Calculated properties

PBE+D3 run on SnCdCs2Br5Cl in Amm2, orthorhombic finished: reciprocal of the direction-averaged inverse hole effective mass = 0.236 m_e
PET-OMat-S (machine-learned potential) run on Al2In3P3As2 in Cm, monoclinic, +0.75% (001) biaxial strain finished: ΔE vs. the undeformed cell = 0.944 meV atom⁻¹, direction-averaged in-plane stress σ_ip (positive for tension) = 0.797 GPa
PET-OMAD-S (machine-learned potential) run on GeBiInTe4 in P2 (remark: without LO-TO splitting) finished: highest-frequency Γ mode without LO–TO splitting = 165 cm-1
GW (G0W0 from PBE) run on ZnCd2S2Se in P3m1, trigonal finished: calculated minimum vertical band gap = 1.734 eV
GGA-PBE run on CoNbB in P-62m, hexagonal (remark: doubtful) finished: magnetic moment per atom = 0.09 μ_B/atom
GGA-PBEsol run on TiAu2CO in Amm2, orthorhombic finished: magnetic moment per atom = 0.01 μ_B/atom
PBE+D2 run on Sn3Ge5Se7Te in Pm, monoclinic finished: calculated minimum vertical band gap = 0.573 eV
RPBE run on VGaC2 in P3m1, trigonal, +3% uniaxial deformation along [0001] (remark: doubtful) finished: density of states N(E) averaged over approximately E_F ± 0.2 eV = 0.270 states/eV per atom
DFT-LDA run on alpha-GeS, +2% uniaxial deformation along [010] finished: calculated energy gap = 0.99 eV [measured: unstrained GeS (Pnma): band gap 1.6 eV]
HSE run on cubic ScLaO3 finished: calculated energy gap = 4.18 eV [measured: ScLaO3 (Pnma): band gap 6.0 eV (onset of optical conductivity)]
GGA-PBE run on ordered MoSe1.5Te0.5 in P3m1, trigonal, -1.6% (0001) biaxial strain finished: calculated energy gap = 0.62 eV [measured: MoSe1.5Te0.5 (alloy, P63/mmc): optical gap 1.42 eV (1 layer, photoluminescence peak)]
r²SCAN run on Bi3AsSeTe5 in Cm, monoclinic, fixed Bi3SbSeTe5 cell finished: calculated minimum vertical band gap = 0.813 eV
GGA-PBE run on GeSi2O6 in C2, monoclinic, +2% uniaxial deformation along [001] finished: maximum distance from Ge to its first-shell neighbors = 1.758 Å, average strain perpendicular to the loading direction = -0.398 %
GGA-PBE run on ordered In0.5Ga0.5N in Pmn2_1, orthorhombic, -2% uniaxial deformation along [010] finished: ΔE vs. the undeformed cell = 3.613 meV atom⁻¹, uniaxial stress (+ tensile, − compressive) = -4.071 GPa
PET-OMat-S (machine-learned potential) run on Pb2Fe3Mn3 in P-6m2, hexagonal finished: elastic stiffness constant C44 = 42.23 GPa, ν_H = 0.225, longitudinal sound speed in the polycrystalline material = 3.392 km s⁻¹, transverse acoustic velocity v_T in polycrystalline form = 2.022 km s⁻¹, elastic-constant Debye temperature T_D = 265.5 K
PET-OMAD-S+D3(BJ) (machine-learned potential) run on B6AlSb7 in Cm, monoclinic, +2.4% uniaxial deformation along [100] finished: ΔE vs. the undeformed cell = 4.306 meV atom⁻¹, uniaxial stress (+ tensile, − compressive) = 3.135 GPa
GGA-PBE run on periclase (MgO) finished: static relative permittivity = 10.9 [measured: static permittivity 9.65 (periclase, at 1 MHz)]
r²SCAN run on Cd3CoO4 in Pm, monoclinic (remark: doubtful) finished: density of states N(E) averaged over approximately E_F ± 0.4 eV = 0.192 states/eV per atom
GGA-PBEsol run on ReNbSi in P-62m, hexagonal finished: density of states N(E) averaged over approximately E_F ± 0.2 eV = 0.693 states/eV per atom
PET-OMat-S (machine-learned potential) run on HfZr2CN2 in Imm2, +1.8% shear strain between [001] and [100] finished: ΔE vs. the undeformed cell = 2.268 meV atom⁻¹, shearing stress = 3.283 GPa
GGA-PBE run on CrWO6 in Pm, monoclinic (remark: doubtful: it includes the strain energy of another functional's geometry) finished: formation energy from the elements = -1.84 eV atom⁻¹
GGA-PBE run on MnCaSe3 in I4/m, tetragonal, -0.75% (110) biaxial strain (remark: not the ground state; doubtful: the cell's symmetry or starting geometry may have kept it from a lower structure) finished: density of states N(E) averaged over approximately E_F ± 0.2 eV = 0.319 states/eV per atom, max. atomic spin moment m_s = 2.933 μB, ΔE vs. the undeformed cell = 1.082 meV atom⁻¹
GGA-PBE run on InGaAl2N4 in P3m1, +1% uniaxial strain along [0001] (remark: without LO-TO splitting) finished: highest-frequency Γ mode without LO–TO splitting = 773 cm-1
r²SCAN run on B2 AlFe, +2% uniaxial deformation along [001] (remark: without LO-TO splitting) finished: highest-frequency Γ mode without LO–TO splitting = 399 cm-1
GGA-PBEsol run on wurtzite GaN in P63mc finished: calculated energy gap = 1.90 eV [measured: band gap 3.44 eV (2H, direct)]
DFT-LDA run on Ti3NbO8 in C2/m, monoclinic finished: magnetic moment per atom = 0.00 μ_B/atom
revPBE run on Al3NP2 in P3m1, trigonal finished: lowest optical phonon frequency at Γ (imaginary shown as negative) = 94.94 cm-1
GGA-PBEsol run on ordered Sc0.8Ga0.2N in R-3m, rhombohedral (remark: doubtful: the gap is so narrow that the bands may be inverted) finished: reciprocal of the direction-averaged inverse hole effective mass = 0.625 m_e
GGA-PBEsol run on Zn2Cd3BeS6 in P3m1, trigonal finished: formation energy from the elements = -0.68 eV atom⁻¹
SevenNet-l3i5 (machine-learned potential) run on Al2Zr5C3 in R-3m, rhombohedral finished: K_0 = 129 GPa
GGA-PBEsol run on Ir2Pb2O7 in Fd-3m, +2% biaxial strain in the (111) plane finished: average volume per atom = 12.6 Å^3/atom
MACE-MPA-0 (machine-learned potential) run on wurtzite GeC finished: formation energy from the elements = 0.38 eV atom⁻¹